Calculated properties

## delafossite CuLaO2 (No. 166), Eu_La defect, doped with 25% europium
HISS results
remark: doubtful
calculated widest gap near the Fermi level: 3.571 eV

## Ti7Fe6 (R-3m)
DFT-PBEsol results
formation energy: -0.3 eV per atom

## ScLuCF2 (No. 12)
DFT-PBEsol results
bulk modulus: 87 GPa

## Ir4Rh intermetallic (No. 12), Pt_Rh defect, site fraction 1/6
MACE-MPA-0 (machine-learned potential) results
substitution energy: 0.3 eV

## ZrTi3Ta2Ge4 (Amm2)
optB88-vdW results
volume: 17 Å³ per atom

## W2IrRh intermetallic (No. 123), (110) facet, 7.7 Å thin film
DFT-HSE06 results
work function: 4.7 eV

## In2CuAsS2 (No. 119), (100) facet, 8.1 Å thin film
r2SCAN+D3(BJ) results
surface energy: 0.7 J/m²

## platinum telluride (Pt2Te3) (No. 12), Ga_Pt defect (next to 3 Pt and 3 Te), site fraction 1/12
DFT-HSE06 results
density of states within about 0.4 eV of the Fermi level: 0.268 states/eV per atom

## tetragonal SiS2 (I-42d), Li substituting for Si, 1 in 8
r2SCAN0 results
remark: doubtful
calculated widest gap near the Fermi level: 2.745 eV

## TaNiCu (P-6m2), (11-20) surface, 4.1 Å film
rMS-RPBEl results
remark: doubtful: it includes the strain energy of another functional's geometry
surface energy: 2.2 J/m²

## cobalt metaborate (CoB2O4) (No. 15), Ga_Co defect, doped with 25% gallium
TM results
remark: not the ground state
net spin moment of the cell: 8 μB
largest spin moment on one atom: 2.438 μB

## SnGa2Al3La3O14 (No. 150)
DFT-r2SCAN results
hole mass (harmonic mean over directions): 3.086 m_e
energy of mixing from La3Ga5SnO14 and La3Al5SnO14 in the P321 structure: 7.455 meV/atom

## Ca2PtAu intermetallic (No. 123), (110) facet, 5.0 Å thin film
DFT-PBEsol results
surface energy: 0.7 J/m²

## Ca6GaAl intermetallic (No. 139), (100) facet, 7.9 Å thin film
DFT-r2SCAN results
work function: 3.0 eV

## CaMg5Ga2 (Immm), (100) surface, 10.1 Å film
BLYP results
calculated band gap: 0.0 eV

## Y3RuAu2 (P4/mmm), neutral Au-on-Y antisite (8-fold site), 24-atom cell, from the pure elements
DFT-r2SCAN results
remark: doubtful
formation energy: 1.3 eV

## Ti3Cu4Al2 intermetallic (No. 164)
DFT-HSE06 results
density of states within about 0.2 eV of the Fermi level: 0.292 states/eV per atom
spin polarisation near the Fermi level: -13.72 %
largest spin moment on one atom: 0.976 μB

## yttrium silicide (Y5Si3) (No. 193), Cd_Si defect, doped with 8.33% cadmium
DFT-HSE06 results
density of states within about 0.4 eV of the Fermi level: 0.484 states/eV per atom

## MgPb3S2Se2 (R-3m), (10-10) surface, 5.9 Å film
r2SCAN+rVV10 results
calculated smallest direct gap: 1.167 eV

## iridium germanide (IrGe4) (No. 152), Au_Ir defect, site fraction 1/6
DFT-HSE06 results
substitution energy: 2.2 eV

## Ti2Cr intermetallic (No. 139), (101) facet, 11.6 Å thin film
r2SCAN+rVV10 results
surface energy: 2.7 J/m²

## ScZrRuFe intermetallic (No. 216), (110) facet, 4.5 Å thin film
HSE03 results
calculated band gap: 0.0 eV

## Pd5Au2Zn2 intermetallic (No. 12), (001) facet, 11.3 Å thin film
DFT-PBEsol results
calculated band gap: 0.0 eV

## MgPt3 intermetallic (No. 65)
PET-OMat-S (machine-learned potential) results
formation energy: -0.5 eV per atom
lab value: MgPt3 (Pm-3m): formation enthalpy = -178 kJ/mol (powder, 298 K, solution calorimetry in tin)